First-principles data

Hf2VC3 [P-3m1, no. 164] by PET-OMat-S (machine-learned potential) (remark: without LO-TO splitting) -> highest zone-center phonon frequency 639 cm⁻¹
Co2Ni3 [I4/mmm, no. 139] by PBEsol+DMFT -> theoretical band gap 0.00 eV
Tl2TcCl6 [Fm-3m, no. 225], neutral point defect Tl_Tc, 36-site supercell by DFT (r2SCAN) -> density of states within about 0.4 eV of the Fermi level 0.652 states/eV per atom
GaAl2P2As [I-4m2] by DFT (r2SCAN) -> formation energy -0.63 eV per atom
ZrNi2Ge3 [I4/mmm, no. 139], point defect As_Ge (5-fold site), site fraction 1/12 by DFT (r2SCAN) -> density of states within about 0.4 eV of the Fermi level 0.369 states/eV per atom
γ-TiAl [P4/mmm], neutral Al vacancy, 32-atom cell, Al-rich by DFT (PBEsol) -> formation energy 2.85 eV
ZrGeO4 [I41/amd], H substituting for O, 1 in 24 by HSEsol -> theoretical widest gap near the Fermi level 3.445 eV, theoretical gap between filled and empty levels 0.897 eV, net spin moment of the cell 1 μB, largest spin moment on one atom 0.130 μB
orthorhombic BeSiN2 [Pna21], V substituting for Si, 1 in 8 by DFT (r2SCAN) -> substitution energy 2.08 eV
HgZnS2, (110) film, about 8 Å thick (on the ordered crystal's own axes) by N12-SX -> electron affinity 3.76 eV
SrAgAl2Si [Imm2, no. 44], (100) slab, film thickness 6.3 Å by DFT (PBEsol) -> surface energy 1.14 J/m²
SrInN [P4/nmm, no. 129], (100) slab, film thickness 9.6 Å by DFT (r2SCAN) (remark: doubtful) -> density of states within about 0.2 eV of the Fermi level 0.251 states/eV per atom
Ba2SeTe [Pmmn, no. 59], (010) slab, film thickness 16.9 Å by DFT-LDA -> ionization potential 4.42 eV
KC2N2I [C2/m, no. 12] by DFT (PBEsol) -> volume 24.9 Å³ per atom
HfPt4Se9Te [P3m1], neutral Se vacancy (site 6 of 9), 45-atom cell by r²SCAN+D3(BJ)-ATM -> density of states within about 0.4 eV of the Fermi level 0.237 states/eV per atom
Pd7ZnAs2Te2 [I4/mmm, no. 139], neutral point defect V_Pd (6-fold site), 24-atom supercell, referenced to the pure elements by vdW-DF-C09 (remark: doubtful: it includes the strain energy of another functional's geometry) -> formation energy 1.52 eV
CaF2 [Fm-3m, no. 225], (311) slab, film thickness 11.5 Å by WC -> theoretical smallest direct gap 5.900 eV [experiment: bulk CaF2 (Fm-3m): smallest direct gap 12.1 eV (far-UV reflectance)]
Ti4CoAg [P4/mmm, no. 123], neutral point defect V_Ag, 24-atom supercell, referenced to the pure elements by hybrid DFT (HSE06) (remark: doubtful: it includes the strain energy of another functional's geometry) -> formation energy 1.45 eV
Cd4HgZnS6 [P3m1, no. 156], neutral point defect Li_i, 36-atom supercell, referenced to the pure elements by hybrid DFT (HSE06) (remark: doubtful: it includes the strain energy of another functional's geometry) -> formation energy -0.12 eV
VPd3 [P63/mmc], (0001) surface, 8.8 Å film by DFT (PBEsol) -> density of states within about 0.2 eV of the Fermi level 0.776 states/eV per atom, spin polarisation near the Fermi level 60.17 %, largest spin moment on one atom 1.428 μB
MgZn3SeTe3 [Cm, no. 8], (010) slab, film thickness 8.5 Å by hybrid DFT (HSE06) -> surface energy 0.23 J/m²
2H-NbSe2, point defect W_Nb, site fraction 1/8 by DFT (r2SCAN) -> density of states within about 0.4 eV of the Fermi level 0.606 states/eV per atom
Zr2TiPd3GeSi2 [Imm2, no. 44] by DFT (r2SCAN) -> volume 18.2 Å³ per atom
InGa3Al4P8 [P1, no. 1], point defect Zn_Ga (site 2 of 3), site fraction 1/6 by DFT (r2SCAN) -> lattice constant a 3.888 Å, lattice constant b 8.752 Å, lattice constant c 10.32 Å, mean distance from the doped site to its 4 nearest neighbours 2.363 Å, change in volume per atom -0.172 %
ZrB12 [Fm-3m, no. 225], (001) slab, film thickness 11.0 Å by hybrid DFT (HSE06) -> theoretical band gap 0.00 eV [experiment: bulk ZrB12 (Fm-3m): band gap 0 eV (a metal, no gap)]
Te [C2, no. 5] by rVV10 -> bulk modulus 28 GPa [experiment: Te (P3121): bulk modulus 23 GPa (measurement temperature between 1 and 300 K)]
MgCd3Hg2Te6 [P1, no. 1], point defect P_Te (site 1 of 6), site fraction 1/12 by DFT (r2SCAN) -> lattice constant a 4.588 Å, lattice constant b 7.924 Å, lattice constant c 12.11 Å, mean distance from the doped site to its 4 nearest neighbours 2.507 Å, change in volume per atom -2.997 %
Li2PtO3 [C2/m, no. 12], point defect Pb_Li (site 1 of 3), site fraction 1/12 by DFT (r2SCAN) -> lattice constant a 5.338 Å, lattice constant b 9.174 Å, lattice constant c 5.281 Å, mean distance from the doped site to its 6 nearest neighbours 2.367 Å, change in volume per atom 8.402 %
NiCuAl2 [P4/mmm, no. 123], (110) slab, film thickness 4.1 Å by hybrid DFT (HSE06) (remark: doubtful: it includes the strain energy of another functional's geometry) -> surface energy 1.37 J/m²
SrPd2Bi2 [P-1, no. 2], neutral point defect Pd_i, 30-atom supercell, referenced to the pure elements by hybrid DFT (HSE06) (remark: doubtful: it includes the strain energy of another functional's geometry) -> formation energy -0.31 eV
ZrNb2CN2 [P-3m1], Pb substituting for Zr, 1 in 4 by mBEEF (remark: doubtful: it includes the strain energy of another functional's geometry) -> substitution energy 6.60 eV
SrCo3Ge2 [P6/mmm, no. 191] by hybrid DFT (HSE06) -> density of states within about 0.4 eV of the Fermi level 0.332 states/eV per atom
CaAg2GeSi [I4mm, no. 107], (100) slab, film thickness 4.3 Å by DFT-LDA -> theoretical band gap 0.00 eV